B3LYP gives ordered OsSbTe0.5S0.5 in P-1 a calculated band gap of 1.73 eV. HSEsol gives a (311) thin film of Li2O (roughly 14 Å in thickness, outermost Li sites occupied by Ag) a calculated band gap of 2.07 eV. In the lab, LiNbO3 (R3c) shows a band gap of 4.0 eV (trigonal). DD-PBE0 gives ferroelectric LiNbO3 in R3c a calculated band gap of 5.09 eV. r2SCAN meta-GGA predicts that the (010) surface of W4Ni3 in Cm (5.3 Å film) has a calculated band gap of 0.00 eV. HSE06 hybrid DFT predicts that SrZnIn3 in Fmm2 has a calculated band gap of 0.00 eV. WC gives a (11-20) film of Sc2SnN (about 10 Å thick (on the ordered crystal's own axes), with Al for the outermost Sc) a calculated band gap of 0.00 eV. HSE06 hybrid DFT gives HfPdAgIn in F-43m a calculated band gap of 0.00 eV. DFT-LDA predicts that Pb6STe5 in P-3m1 has a calculated band gap of 0.63 eV. HSEsol predicts that a CdInSbSe(11-20) slab in R3m (film thickness 13.4 Å) has a calculated band gap of 1.26 eV. GAM gives a CoAgAl2(10-10) slab in P-3m1 (film thickness 9.8 Å) a calculated band gap of 0.00 eV. rSCAN predicts that a SrS3(100) slab in Aea2 (film thickness 10.1 Å) has a calculated band gap of 1.31 eV. HISS predicts that V9Mo2 in C2/m has a calculated band gap of 0.00 eV. evGW0@r²SCAN predicts that ordered ZnSe0.2Te0.8 in I-4 has a calculated band gap of 2.57 eV. TASK gives Li2TaO3 in C2/m a calculated band gap of 1.03 eV. HSE06 hybrid DFT predicts that La6RhCo in R-3 has a calculated band gap of 0.00 eV. Experimentally, bulk ScGe2 (Cmcm) has a band gap of 0 eV (a metal, no gap). HSE06 hybrid DFT gives a ScGe2(100) slab in Cmcm (film thickness 5.8 Å) a calculated band gap of 0.00 eV. Measurements on bulk SiSe2 (phase not stated) find a band gap of 2.4 eV. LDA+SOC gives a 2D form of SiSe2 in P-4m2 (1 monolayer) a calculated band gap of 0.97 eV. HSE06 hybrid DFT predicts that an ordered LaP0.2As0.8(100) slab in Immm (film thickness 8.6 Å) has a calculated band gap of 0.46 eV. r²SCAN+rVV10 predicts that FePt5Ni6 in Immm has a calculated band gap of 0.00 eV. GGA-PBEsol predicts that a RuRh2Pd(11-20) slab in R-3m (film thickness 9.4 Å) has a calculated band gap of 0.00 eV. WC predicts that a 2D form of ordered AlTe0.5Se0.5 has a calculated band gap of 1.79 eV. HISS gives Ag4Zn3 in I4/mmm a calculated band gap of 0.00 eV. HISS gives the (100) surface of Mg5HfAu6 in C2/m (20.9 Å film) a calculated band gap of 0.00 eV. DSH gives HfGeO4 in I41/amd a calculated band gap of 7.60 eV.